CaCdPF (space group P4/nmm); PET-MAD-S 1.6 (machine-learned potential); volume 19 Å³ per atom
HgSnSeTe (space group Ima2); SevenNet-0 (machine-learned potential); ΔE_f -0.2 eV atom⁻¹
Ti2TaNbAl12 (space group Pmmm), +1% uniaxial strain along [100]; r2SCAN meta-GGA; cell length a 3.862 Å; unit cell dimension b 7.619 Å; cell parameter along the c axis 8.555 Å; ρ 4.574 g/cm³; average nearest-neighbor distance 2.711 Å; distance from aluminum to the closest atom in its first coordination shell 2.709 Å
SnGeO2 (space group P4/nmm), +1.6% biaxial strain in the (001) plane; rev-vdW-DF2; ΔE vs. the undeformed cell 4.337 meV/atom; mean in-plane stress σ_∥ (positive = tensile) 2.852 GPa
HfZrTiN₃ (space group P3m1), same cell size and shape as HfZrVN₃; DFT (PBEsol); average nearest-neighbor distance 2.171 Å; mean bond length between the Ti site and its 6 nearest neighbours 2.141 Å
trigonal selenium (space group P3₁21); MACE-MPA-0 (machine-learned potential) (remark: without LO-TO splitting); maximum zone-center phonon frequency (no LO-TO splitting) 221 cm⁻¹ [experiment: highest zone-centre phonon 237 cm⁻¹ (trigonal, A1 mode, Raman scattering)]
Zn₂SSe (space group R3m), under uniaxial strain of -1.2% in the [0001] direction; SevenNet-0 (machine-learned potential); ΔE vs. the undeformed cell 0.908 meV/atom; σ (uniaxial, tension positive) -1.103 GPa
Zr₄CoAg (space group I422); MACE-MPA-0 (machine-learned potential); ΔE_f -0.1 eV atom⁻¹
TaNbCo₆ (space group P4/mmm), +2.25% shear, axes [110] and [001]; DFT (PBE); average nearest-neighbor distance 2.546 Å; distance from cobalt to the closest atom in its first coordination shell 2.545 Å; distance from Co to its farthest first-shell neighbor 2.590 Å
InGa₅P₆ (space group Cm); MACE-MPA-0+D3(BJ) (machine-learned potential) (remark: without LO-TO splitting); maximum zone-center phonon frequency (no LO-TO splitting) 379 cm⁻¹
dimolybdenum carbide (Mo₂C) (space group Fd3̄m); RPBE; N(E) within ~0.4 eV of E_F 0.571 states/eV per atom
calcium stannate (CaSnO₃) (space group R3m), pressurized to 16 GPa; DFT-LDA; volume 12 Å³ per atom [experiment: CaSnO3 (Pm-3m) at ambient pressure: volume 10.97 Å³/atom (diffraction)]
Cd₄Te₃Se (space group P4̄3m), (111) biaxial strain, ε = +3%; PET-OMAD-S (machine-learned potential); ΔE vs. the undeformed cell 12.92 meV/atom; mean in-plane stress σ_∥ (positive = tensile) 2.072 GPa
lead scandium tantalate (Pb₂ScTaO₆) (space group Amm2); DFT-LDA; harmonic mean of the directional hole effective masses 0.614 m0
Pb₂RuSnO₆ (space group P4/mmm); DFT (PBEsol); N(E) within ~0.2 eV of E_F 0.371 states/eV per atom; spin polarization near the Fermi level 5.32 %; maximum site-projected spin moment 0.892 Bohr magnetons
WGeTi (space group C2/m); MACE-MPA-0 (machine-learned potential) (remark: doubtful); G_Hill 46.86 GPa; Young's modulus (Voigt–Reuss–Hill average) 129.4 GPa; Poisson's ratio ν_H in the Hill approximation 0.381; isotropic aggregate V_P 4.831 km s⁻¹; aggregate shear-wave velocity V_S 2.121 km s⁻¹; θ_D from the mean sound velocity 281.9 K
SrSbFeMnO₆ (space group R3); HSEsol; computed band gap 1.9 eV
Ba₂AuGaO₄ (space group P4/mmm); DFT (PBE); volume 17 Å³ per atom
In₄YSc₃N₈ (space group P3m1); MACE-MPA-0 (machine-learned potential); ΔE_f -0.8 eV atom⁻¹
niobium disulfide (NbS₂), free-standing 2D crystal, +2% equibiaxial in-plane strain; PET-OMat-S (machine-learned potential); ΔE vs. the undeformed cell 10.50 meV/atom; avg. in-plane σ_2D (tension > 0) 2.454 N/m
PdPtSi (space group P6̄2m); PET-OMat-S (machine-learned potential); softest optical mode frequency at q = 0 (negative if unstable) 42.61 cm⁻¹
CaF2-type nickel disilicide, under uniaxial strain of -2.4% in the [001] direction; DFT (PBE); volume 13 Å³ per atom [experiment: unstrained NiSi2 (Fm-3m): volume 13.17 Å³/atom (diffraction)]
Co₂NiGe₆ (space group P3̄m1), pressurized to 9 GPa; DFT-LDA; volume 14 Å³ per atom
V₃NiSi₄ (space group R3); LAK (remark: doubtful: it includes the strain energy of another functional's geometry); ΔE_f -0.3 eV atom⁻¹
Cs₂SrMn₂F₈ (space group R3̄m); r2SCAN meta-GGA; net magnetization 0.8 μB/atom
RuIn₃ (space group P4₂/mnm), under uniaxial strain of -1.5% in the [001] direction; HSE06@PBE; computed minimum direct band gap 1.008 eV
Sn2Ge2SSe3 (space group Pm); rev-vdW-DF2; harmonic mean of the directional hole effective masses 0.239 m0
SnPO₃ (space group P2₁/c); DFT (PBE); computed minimum direct band gap 3.932 eV
YGaAlN3 (space group Imm2); PET-MAD-S 1.6 (machine-learned potential); ΔE_f -1.0 eV atom⁻¹
YScN2 (space group P4/mmm); DFT (PBE) (remark: doubtful: the gap is so narrow that the bands may be crossed or inverted); computed minimum direct band gap 0.041 eV
GeSiC₂ (space group Pmm2); DFT-LDA; N(E) within ~0.2 eV of E_F 0.268 states/eV per atom; Fermi velocity averaged over the Fermi surface 7.363 10⁵ m/s
orthorhombic magnesium silicon nitride (space group Pna2₁), (010) biaxial strain, ε = +2.4%; PBE+D3(BJ); ΔE vs. the undeformed cell 10.68 meV/atom; mean in-plane stress σ_∥ (positive = tensile) 6.976 GPa